Calculated properties

* (101)-oriented Zr₂TiN₂ surface (C2/m): r2SCAN surface energy 1.92 J/m²
* LuCuTe2 (P3m1): HSE06 calculated band gap 1.22 eV
* Pb₄TiO₆ (Cc): r2SCAN formation energy -1.74 eV per atom
* X1-lanthanum oxyorthosilicate: HSE06 calculated least direct gap 6.30 eV, calculated band gap with spin-orbit coupling 6.22 eV; vs experimental value: optical gap 4.94 eV (undoped, indirect-allowed Tauc plot, diffuse reflectance)
* Ga7AlSb8 (F-43m): G0W0 with spin-orbit coupling calculated band gap 0.71 eV
* antiperovskite Cu₃ZnN: r2SCAN magnetic moment 0.00 μB per atom
* Pb₃Bi₂Se₆ (R-3m): the study of doping limits (r2SCAN+rVV10, against HSE06's band edges) n-type doping limit below the conduction-band bottom 0.04 eV, p-type doping limit above the valence-band top 0.24 eV
* LaGa₂ (P6/mmm): r2SCAN formation energy -0.82 eV per atom; vs experimental value: formation enthalpy -207 kJ/mol (298.15 K, liquid gallium solution calorimetry)
* Y2Ni2Ga (Immm): r2SCAN volume 18.4 Å³ per atom
* Ca₂Sn₃O₈ (C2/m): G0W0 with the Bethe-Salpeter equation (from r2SCAN) energy of the lowest direct exciton by G0W0 and the Bethe-Salpeter equation 4.85 eV, calculated binding energy of the exciton that the optical gap counts 0.50 eV
* Pt₃In₇ (Im-3m): r2SCAN magnetic moment 0.00 μB per atom
* Ti₃Fe₅P₄ (Pm): r2SCAN formation energy -0.81 eV per atom
* B1 zinc oxide: r2SCAN shear modulus 75 GPa, Young's modulus 198 GPa; vs experimental value: ZnO (P63mc): shear modulus 45.6 GPa (polycrystal, 298 K, density 5700 kg/m3, read from graph), Young's modulus 123.5 GPa (polycrystal, 298 K)
* Cu₃Sn₄ (C2/m): r2SCAN formation energy 0.08 eV per atom
* CaTa₃NbO₁₁ (P6₃22): a hybrid's calculation of manganese's light (HSE06 ΔSCF on r2SCAN+U's structure, scaled to measurement) energy of Mn²⁺'s emission 1.976 eV
* (102)-oriented HfTiCu surface (P4/nmm): r2SCAN surface energy 2.14 J/m²
* SrLaAlO4 (P212121): r2SCAN formation energy -3.43 eV per atom
* Pr₃BiO₆ (Ia-3): HSE06 density 6.88 g/cm³, energy above competing phases 49 meV/atom
* Na2AgSb (Cmcm): r2SCAN formation energy -0.46 eV per atom
* KLiPbF₆ (P-31c): PBE0 volume 16.7 Å³ per atom
* CaY₃ (P-6m2): r2SCAN+rVV10 shear modulus 21 GPa, Young's modulus 52 GPa
* CaTiMo(PO₄)₃ (R3c): r2SCAN+U largest atomic moment 1.66 μB, magnetisation 0.00 T, lead of parallel spins over the best other order -3 meV per magnetic atom
* Ni3Pt4 (R3): PBEsol density 17.13 g/cm³, energy above competing phases 33 meV/atom, states at Fermi level 1.64 per eV per atom
* LaNiIn4 (Cmcm), (112) surface: RPBE adsorption energy of N by RPBE -0.38 eV
* ordered Ga₀.₂₅Al₀.₇₅P (P-43m): r2SCAN binding energy of a hydrogen-like donor 91.9 meV, orbital radius of a hydrogen-like donor 7.8 Å, static permittivity that screens a point charge 10.0
* (110)-oriented CuGaSeS surface (I2₁2₁2₁): HSE06, as a correction to r2SCAN+rVV10 ionisation energy by HSE06 5.81 eV, electron affinity by HSE06 4.02 eV
* Li₂PdP₂O₇ (Imma): HSE06 calculated band gap 2.94 eV
* MgZnSi₂P₄ (I-4): r2SCAN+rVV10 density 2.84 g/cm³, energy above competing phases 17 meV/atom, cohesive energy 3.86 eV/atom
* Zr₁₅WO₃₂ (P1): r2SCAN formation energy -3.60 eV per atom
* In₃VO₆ (Ia-3): r2SCAN+U density 6.56 g/cm³, energy above competing phases 33 meV/atom
* Hf₂TaMn₃ (Pbcm): r2SCAN+rVV10 calculated band gap 0.00 eV
* Rh₃BSb (P-1): r2SCAN volume 14.0 Å³ per atom